* Ru$_2$NbTa (P4/mmm), Zr dopant on a Ta site (Zr$_{Ta}$), 1 out of 8: DFT-PBEsol average DOS within approximately ±0.4 eV of the Fermi level 0.862 states/eV per atom
* Ga$_3$InN$_4$ (Pmn2$_1$): PBE+D3 computed widest DOS gap near the Fermi level E$_F$ 0.872 eV, computed E$_{LUMO}$ − E$_{HOMO}$ 0.872 eV [experimental value: In0.25Ga0.75N (alloy, wurtzite, P63mc): band gap 2.71 eV (film, spectroscopic ellipsometry)]
* NiFeB (Ima2), (0 1 0) facet, 5.0 Å thick film: DFT-PBEsol work function 4.1 eV
* Hf7ZrSi8 (C2): DFT-PBE average DOS within approximately ±0.4 eV of the Fermi level 0.315 states/eV per atom, mixing energy relative to ZrSi and HfSi in the Cmcm structure 0.123 meV/atom
* CdPbS$_2$ (R$\bar{3}$m), Bi dopant on a Pb site (Bi$_{Pb}$), 1 out of 7: DFT-PBE (remark: doubtful: it includes the strain energy of another functional's geometry) ΔE$_{sub}$ 1.2 eV
* Ga$_4$Te$_3$Se (P3m1), neutral Li at an interstitial site (Li$_{i}$), referenced to the elemental phases, 32 atoms per supercell, biaxial ε$_∥$ = +2.25% in (0001): MACE-MPA-0+D3(BJ) (machine-learned potential) formation enthalpy -0.9 eV
* Se (P3$_1$21), substitutional Bi (Bi$_{Se}$), (0001)-oriented, in-plane biaxial strain of -2.25%, 1 of 27 sites doped: DFT-PBEsol ΔE$_{sub}$ 0.0 eV
* NbTaCN (R3m): PET-OMat-S (machine-learned potential) atomic volume 11 Å^3/atom
* Mn$_2$STe (R3m), (11$\bar{2}$0) facet, 4.2 Å thick film: DFT-PBEsol (remark: doubtful: it includes the strain energy of another functional's geometry) surface energy γ 0.4 J m⁻²
* 2H delafossite AlCuO$_2$, neutral antisite Al on the Cu sublattice (Al$_{Cu}$), simulation box of 32 atoms: DFT-PBE average outward breathing displacement of the defect's nearest neighbours 0.020 angstrom, maximum host-atom displacement Δr$_{max}$ 0.023 angstrom
* TiSiC2 (R3m), Sc substituting for Ti, under -1% of biaxial strain in the (0001) plane (on the ordered crystal's own axes), 1 in 16: DFT-PBEsol ΔE$_{sub}$ 1.6 eV
* Al$_2$Ga$_4$P$_5$As (Pmm2), neutral antisite Ga on the P sublattice (Ga$_{P}$) (site 2 of 5), simulation box of 48 atoms: DFT-PBEsol average outward breathing displacement of the defect's nearest neighbours 0.083 angstrom, maximum host-atom displacement Δr$_{max}$ 0.091 angstrom
* Sn$_2$Ge$_2$S$_3$Te (Pm): DFT-PBEsol harmonic mean of the directional hole effective masses 0.992 m₀
* Ga$_2$InAlO$_6$ (P$\bar{3}$m1): MACE-MPA-0 (machine-learned potential) (remark: doubtful: the cell and its end members may not have kept one structure) mixing energy relative to InGaO$_3$ and AlGaO$_3$ in the P63/mmc structure 32.97 meV/atom
* BaSr3Zr2O8 (Amm2): SevenNet-0 (machine-learned potential) (remark: doubtful: the cell and its end members may not have kept one structure) mixing energy relative to Sr$_2$ZrO$_4$ and Ba$_2$ZrO$_4$ in the I4/mmm structure 8.778 meV/atom
* α-PbO2-type SnO$_2$, (0 0 1) facet, 7.9 Å thick film: DFT (r2SCAN) electron affinity χ 6.3 eV [experimental value: SnO2 (P42/mnm): electron affinity 4.8 eV]